{"compound": "CsCrP2S7", "space_group": "C2, no. 5", "measured": "volume 24.93 Å³/atom (290 K, diffraction)", "method": "r2SCAN", "volume [Å³/atom]": 26.1}
{"compound": "α-V3S", "system": "T = 300 K", "method": "r2SCAN", "median free path (heat carriers) [nm]": 68, "median speed (heat carriers) [km/s]": 3.9, "median lifetime (heat carriers) [ps]": 13}